Calculated properties

Within LDA, tetragonal Al₄P₂AsSb [P4̄m2, tetragonal] is found to have a formation energy of -0.42 eV/atom.
Within MACE-MPA-0 (machine-learned potential), monoclinic yttrium scandium indium nitride YSc₂In₂N₅ [Cm, monoclinic] is found to have a volume of 12.8 Å³/atom.
orthorhombic TlAgSSe [I2₁2₁2₁, orthorhombic] was studied in PBEsol, where its lowest optical phonon at the zone centre (negative if imaginary) equals 24.27 cm⁻¹.
trigonal Ga₂SeS [P3m1, trigonal] (+1.5% uniaxial deformation along [11̄00]) was studied in r2SCAN+D4, where its theoretical smallest direct gap equals 1.650 eV.
Within rSCAN, hexagonal intermetallic HfZn₂ [P6/mmm, hexagonal] is found to have a formation energy of -0.28 eV/atom.
tetragonal strontium magnesium oxide SrMgO₂ [P4/mmm, tetragonal] was studied in PBEsol, where its lowest optical phonon at the zone centre (negative if imaginary) equals -228.0 cm⁻¹.
RbAgCdTe2 [I-4m2] was studied in r2SCAN+D4, where its formation energy equals -0.67 eV/atom.
CeCuGe [P63/mmc] (+1.6% biaxial strain in the (0001) plane) was studied in AM05, where its volume equals 19.7 Å³/atom. Measurements on unstrained CeCuGe (P63/mmc) find a volume of 21.28 Å³/atom (diffraction).